Computed values

Crystal	Space group	System	Method	Remark	Result	measured
Rb2Ag2Ti2PN3	Fmm2	-	r2SCAN0	-	calculated smallest direct gap 1.941 eV	-
ordered Sc0.75In0.25N	Cmmm	-	PBEsol	-	density 5.515 g/cm³; mean distance to the nearest neighbour 2.229 Å	-
face-centered cubic Pd	-	-	PBEsol	-	volume 15 Å³ per atom	volume 14.71 Å³/atom (diffraction)
BAl2As2Sb	P3m1	-	PET-OMat-S (machine-learned potential)	-	bulk modulus 66 GPa	-
Sn3GeSi2N8	Pm	-2% uniaxial strain along [001]	PBEsol+D3	doubtful	hole mass (harmonic mean over directions) 4.629 m_e	-
In-Bi compound InBi	F-43m	-0.8% (110) biaxial strain	PET-OMat-S (machine-learned potential)	-	energy relative to the unstrained cell 0.622 meV/atom; mean in-plane stress, positive in tension -0.347 GPa	-
GaSe (gallium selenide)	-	nanosheet, +1.6% equibiaxial in-plane strain	LAK	-	lowest optical phonon at the zone centre (negative if imaginary) 95.31 cm⁻¹	-
HfPtS4 (hafnium platinum sulfide)	P2/m	+0.8% (001) biaxial strain	PBE+D3(BJ)	doubtful: the k-points may have missed a band edge, or a crossing of bands	mean electron mass 0.46 electron masses	-
ordered ZnSn0.5Si0.25Ge0.25O3	R3	pressure: 10 GPa	r2SCAN	-	calculated band gap 2.9 eV	-
Na4MnN2S	P4/mmm	pressure: 1.5 GPa	SevenNet-l3i5 (machine-learned potential)	-	volume 15 Å³ per atom	-
Fe3O5 (iron oxide)	Amm2	+1.5% shear, axes [010] and [100]	PBE	-	spin polarisation near the Fermi level -37.21 %; largest spin moment on one atom 3.461 μB; energy relative to the unstrained cell 0.486 meV/atom; shear stress 0.958 GPa	-
ordered In0.5Al0.5As0.25Sb0.75	Pmm2	+1.6% (100) biaxial strain	r2SCAN	doubtful	mean electron mass 0.05 electron masses	-